{"compound": "α-BeBr₂", "lab value": "highest zone-centre phonon 585 cm⁻¹ (powder, Raman spectroscopy)", "method": "PET-OMAD-S+D3(BJ) (machine-learned potential)", "remark": "without LO-TO splitting", "maximum zone-center phonon frequency (no LO-TO splitting) [cm-1]": 604}
{"compound": "LiCuPbN2", "space_group": "P-4m2", "method": "GGA-PBEsol", "remark": "without LO-TO splitting", "maximum zone-center phonon frequency (no LO-TO splitting) [cm-1]": 476}
{"compound": "matlockite-type BaFCl", "space_group": "P4/nmm", "method": "vdW-DF2", "remark": "without LO-TO splitting", "maximum zone-center phonon frequency (no LO-TO splitting) [cm-1]": 283}
{"compound": "ordered In₀.₅Ga₀.₅As", "space_group": "P3m1", "method": "GFN1-xTB (tight binding)", "remark": "without LO-TO splitting", "maximum zone-center phonon frequency (no LO-TO splitting) [cm-1]": 254}
{"compound": "CoSe", "space_group": "P6₃/mmc", "system": "-1.2% uniaxial strain along [0001]", "method": "PET-OMat-S (machine-learned potential)", "remark": "without LO-TO splitting", "maximum zone-center phonon frequency (no LO-TO splitting) [cm-1]": 238}
{"compound": "alpha-SnO", "space_group": "P4/nmm", "system": "+3.6% biaxial strain in the (001) plane, other dimensions held", "method": "PBE+D3(BJ)", "remark": "without LO-TO splitting", "maximum zone-center phonon frequency (no LO-TO splitting) [cm-1]": 386}
{"compound": "ordered Sn₀.₅Ge₀.₅O₂", "space_group": "Cmmm", "system": "+0.75% shear strain between [010] and [001]", "method": "GGA-PBEsol", "remark": "without LO-TO splitting", "maximum zone-center phonon frequency (no LO-TO splitting) [cm-1]": 731}
{"compound": "zincblende AlAs", "lab value": "highest zone-centre phonon 363 cm⁻¹ (zinc blende, Raman)", "method": "r²SCAN", "remark": "without LO-TO splitting", "maximum zone-center phonon frequency (no LO-TO splitting) [cm-1]": 358}
{"compound": "Li3Cd", "space_group": "Fm-3m", "method": "LDA", "remark": "without LO-TO splitting", "maximum zone-center phonon frequency (no LO-TO splitting) [cm-1]": 398}
{"compound": "W2MoSi6", "space_group": "C222", "system": "+3% biaxial strain in the (001) plane, other dimensions held", "method": "CHGNet 0.3.0 (machine-learned potential)", "remark": "without LO-TO splitting", "maximum zone-center phonon frequency (no LO-TO splitting) [cm-1]": 285}
{"compound": "InSe", "system": "2D sheet", "method": "GGA-PBE", "remark": "without LO-TO splitting", "maximum zone-center phonon frequency (no LO-TO splitting) [cm-1]": 216}
{"compound": "Ti₂NiZn", "space_group": "P4/mmm", "method": "MACE-MPA-0 (machine-learned potential)", "remark": "without LO-TO splitting", "maximum zone-center phonon frequency (no LO-TO splitting) [cm-1]": 232}